Q: What does r²SCAN+D4 give for C4O2Se4 (P21/c) (+1.5% biaxial strain in the (010) plane, other dimensions held)?
A: The harmonic mean of the directional hole effective masses is 3.442 m_0, the ΔE vs. the undeformed cell is 1.030 meV per atom and the avg. in-plane stress (+ = tension) is 0.528 GPa.

Q: What does DFT-PBEsol give for manganese cobalt silicide (Mn2Co3Si) (#65) (+3% (001) biaxial strain, out-of-plane dimension fixed)?
A: The DOS near E_F (about ±0.4 eV) is 0.685 states/eV per atom, the spin polarisation near the Fermi level is 57.63 %, the largest local magnetic moment (spin contribution) is 3.016 μ_B, the ΔE vs. the undeformed cell is 29.34 meV per atom and the avg. in-plane stress (+ = tension) is 13.29 GPa.

Task: estimate the SevenNet-l3i5 (machine-learned potential) result for Ca6SnSiO2 (P4/mmm) (+2.4% biaxial strain in the (110) plane).
Answer: ΔE vs. the undeformed cell 7.739 meV per atom and avg. in-plane stress (+ = tension) 2.234 GPa

Task: estimate the GFN1-xTB (tight binding) result for rock salt VN (#225).
Answer: atomic volume 8 Å³ per atom
Experiment gives it a volume of 8.79 Å³/atom (diffraction).

Task: estimate the DFT-r2SCAN result for palladium lead phosphide (PdPb3P4) (#121).
Answer: DOS near E_F (about ±0.2 eV) 0.233 states/eV per atom

Q: What does TM give for palladium silicide (Pd2Si) (#189) ((11-20) in-plane biaxial strain of -1%)?
A: The computed band-gap energy is 0.0 eV.
When unstrained Pd2Si (P-62m) is measured, the band gap is 0 eV (a metal, no gap).

Q: What does DFT (LDA) give for Pb2Zn2SeTe3 (#115) (under 6 GPa)?
A: The atomic volume is 28 Å³ per atom.

Q: What does DFT-PBEsol give for zirconium titanium nitride (ZrTiN2) (#12) (under uniaxial strain of -4.5% in the [100] direction, other dimensions fixed)?
A: The computed band-gap energy is 0.0 eV.

Task: estimate the DFT-PBEsol result for C14H18Br2At2N2 (#2) (under 4.5 GPa).
Answer: atomic volume 10 Å³ per atom

Task: estimate the r²SCAN0 result for CdZn4S2Se3 (Imm2).
Answer: computed E_g (direct) 3.278 eV

Task: estimate the PET-OMat-S (machine-learned potential) result for Zn6S3Se2Te (#160) (+4.5% shear, axes [0001] and [1-100]).
Answer: ΔE vs. the undeformed cell 3.397 meV per atom and shear stress σ_s 1.053 GPa

Q: What does SevenNet-l3i5 (machine-learned potential) give for Au2InSb (P4/mmm)?
A: The incompressibility is 74 GPa.

Task: estimate the DFT (LDA) result for CrPd9Au2 intermetallic (#139) (remark: doubtful).
Answer: net spin moment 0.3 μ_B/atom

Q: What does DFT-r2SCAN give for MnRu2Zn intermetallic (#225) (remark: not the ground state; doubtful)?
A: The crystal density is 10.06 g/cc, the average nearest-neighbor distance ⟨d_NN⟩ is 2.586 Å, the a-axis lattice constant is 5.971 Å and the Mn-site bond length averaged over the 8 nearest neighbours is 2.586 Å.

Task: estimate the r²SCANh result for cinnabar (HgS) (P3221).
Answer: computed E_g (direct) 2.564 eV
Measurements on it find a band gap of 2.0 eV.

Task: estimate the MACE-MPA-0 (machine-learned potential) result for Zr2Cu3Ga (Fmmm).
Answer: heat of formation -0.3 eV/atom

Task: estimate the rMS-RPBEl result for chromium gold selenide (CrAuSe4) (#10) (parallel (FM) spin order).
Answer: computed band-gap energy 0.2 eV

Task: estimate the DFT-PBEsol result for AlW4Mo5 (P4/mmm) (remark: doubtful: two programs disagree under PBEsol).
Answer: index of refraction at 589 nm 3.232, extinction coefficient at 589 nm 3.818 and extinction coefficient at 193 nm 2.846

Q: What does PBEsol+DMFT give for Co4Ni intermetallic (#71) ((100) in-plane biaxial strain of +1.6%)?
A: The largest paramagnetic-state d-shell local moment at long times is 0.976 μ_B, the max. instantaneous d moment is 1.674 μ_B and the quasi-particle mass in units of the bare band mass is 2.517.

Task: estimate the DFT-r2SCAN result for wurtz-stannite AgCd2GaS4 (-4.5% (001) biaxial strain, out-of-plane dimension fixed).
Answer: CBM effective mass 0.17 m_0

Q: What does DFT-PBEsol give for defect chalcopyrite HgGa2Se4 (under uniaxial strain of +3% in the [001] direction, other dimensions fixed)?
A: The CBM effective mass is 0.10 m_0.

Task: estimate the MACE-MPA-0 (machine-learned potential) result for manganese cobalt germanide (Mn2Co3Ge) (#164).
Answer: atomic volume 12 Å³ per atom

Task: estimate the DFT-r2SCAN result for V5MoRu4 (P4/mmm).
Answer: crystal density 9.276 g/cc, average nearest-neighbor distance ⟨d_NN⟩ 2.583 Å, a-axis lattice constant 3.001 Å, cell parameter along the c axis 15.01 Å and Mo-site bond length averaged over the 8 nearest neighbours 2.591 Å

Task: estimate the BEEF-vdW result for zirconium antimonide (Zr3Sb) (#82).
Answer: DOS near E_F (about ±0.4 eV) 0.904 states/eV per atom

Q: What does AM05 give for Pb2HgSTe2 (I4/mmm) (remark: doubtful: it includes the strain energy of another functional's geometry)?
A: The heat of formation is -0.2 eV/atom.

Task: estimate the DFT-r2SCAN result for molybdenum chromium ruthenium nitride (Mo2CrRuN4) (#164).
Answer: a-axis lattice constant 2.835 Å, cell parameter along the c axis 10.92 Å, crystal density 8.761 g/cc and average nearest-neighbor distance ⟨d_NN⟩ 2.107 Å

Q: What does DFT-HSE06 give for CuAgAsO3 (#7)?
A: The atomic volume is 14 Å³ per atom.

Q: What does DFT-PBEsol give for lithium praseodymium sulfide (LiPrS2) (#166)?
A: The atomic volume is 21 Å³ per atom.

Task: estimate the DFT-r2SCAN result for In3BAs4 (Amm2) (on the lattice of In3BP4).
Answer: average nearest-neighbor distance ⟨d_NN⟩ 2.293 Å and mean first-shell distance ⟨R⟩ for the As site 2.318 Å

Task: estimate the BEEF-vdW result for argyrodite Li6PO5Cl.
Answer: median ħω of optical transitions 10.83 eV

Task: estimate the DFT (LDA) result for KCN (#160) (under 5 GPa).
Answer: atomic volume 15 Å³ per atom

Task: estimate the DFT-PBEsol result for Gd3SbO3 (#12) (under 5 GPa) (remark: not the ground state).
Answer: atomic volume 18 Å³ per atom
Experimentally, Gd3SbO3 (C2/m) at ambient pressure has a volume of 19.30 Å³/atom (293 K, diffraction).